Compound & Symmetry & Case & Method & Remark & Mean atomic volume [Å³ per atom] & observed \\
\hline
Cd$_{3}$Te$_{2}$Cl$_{2}$ & I2$_{1}$3 & - & PBEsol & doubtful: two programs disagree under PBEsol & 28.7 & - \\
Sn$_{2}$Ag & Fm-3m & biaxially strained by +0.8% in the (111) plane & HSEsol & - & 24.7 & - \\
Cs$_{3}$TeO$_{3}$F$_{3}$ & R3 & - & PBEsol & - & 21.3 & - \\
InMo$_{3}$ & Cmmm & - & r2SCAN & - & 16.9 & - \\
orthorhombic tridymite (silicon dioxide) & C222$_{1}$ & - & SCAN+rVV10 & - & 14.4 & volume = 15.08 Å³/atom (diffraction) \\
ordered In$_{0.5}$Ga$_{0.5}$S & I4/mcm & - & HSE06 & - & 23.6 & - \\
NiB (nickel monoboride) & I4$_{1}$/amd & - & LDA & - & 7.7 & NiB (Cmcm): volume = 8.02 Å³/atom (diffraction) \\
Cr$_{2}$W & Fd-3m & - & r2SCAN & - & 12.9 & - \\
CoPdNi4 & P2/m & - & PBEsol & doubtful: it relaxed to a cell whose proportions differ from the given one's by over 8% & 11.2 & - \\
BaTeO$_{3}$ (barium tellurite) & P2$_{1}$/m & - & PET-OMat-S+D3(BJ) (machine-learned potential) & - & 18.9 & volume = 18.76 Å³/atom (diffraction) \\
ordered Ge$_{0.5}$Si$_{4.5}$C & Pmm2 & +0.8% uniaxial deformation along [100] & HSEsol & - & 16.3 & - \\
PbPtLi$_{2}$Sr & I4mm & - & PBEsol & - & 22.5 & - \\
Hf3C2 & P-3m1 & - & r2SCAN+SOC & - & 14.8 & - \\
Al$_{9}$NbTi$_{2}$ & P-3m1 & - & r2SCAN & - & 15.5 & - \\
Mg$_{2}$RaSeS$_{2}$ & Immm & - & PET-MAD-S 1.6 (machine-learned potential) & - & 25.2 & - \\
In3NAs2 & Imm2 & - & HISS & - & 22.8 & - \\
Zn$_{3}$CdMgSe$_{5}$ & R3m & - & SevenNet-0 (machine-learned potential) & - & 25.5 & - \\
Pb$_{3}$Sn & P-4m2 & - & revTPSS & - & 40.0 & - \\
NbKTe$_{2}$ & P6$_{3}$/mmc & - & BEEF-vdW & - & 29.1 & - \\
Pt$_{2}$TiSe$_{4}$Te$_{2}$ & P-3m1 & - & r2SCAN+D3(BJ) & - & 22.9 & - \\
CuAu$_{5}$ & P4/mmm & - & optB88-vdW & - & 17.0 & - \\
PdBa$_{2}$Se & R-3m & - & r2SCAN & - & 35.7 & - \\
ZnCuLaGe$_{2}$ & I-4m2 & - & PBEsol & - & 18.3 & - \\
SnCuNb$_{2}$ & P4/mmm & - & optPBE-vdW & - & 17.5 & - \\
inverse Heusler GaNiMn$_{2}$ & F-43m & - & r2SCAN+rVV10 & - & 13.4 & - \\
ZnNi2Ga & Fm-3m & - & N12 & - & 11.7 & - \\
Cs$_{2}$GeP$_{2}$ & Ibam & biaxially strained by -1.2% in the (100) plane & PET-MAD-S 1.6 (machine-learned potential) & - & 33.9 & - \\
Mg$_{4}$S$_{2}$SeTe & I-42m & - & SevenNet-l3i5 (machine-learned potential) & - & 26.5 & - \\
Zn$_{3}$BeSe$_{4}$ & Pm & - & PBEsol & - & 20.9 & - \\
Tl2SnTe & I-42d & - & PBEsol & - & 38.3 & - \\
Ga$_{2}$InSc$_{3}$N$_{6}$ & Pmmm & - & N12 & - & 10.7 & - \\
AuGaSe2 & P42/m & - & PET-OMAD-S (machine-learned potential) & - & 28.8 & - \\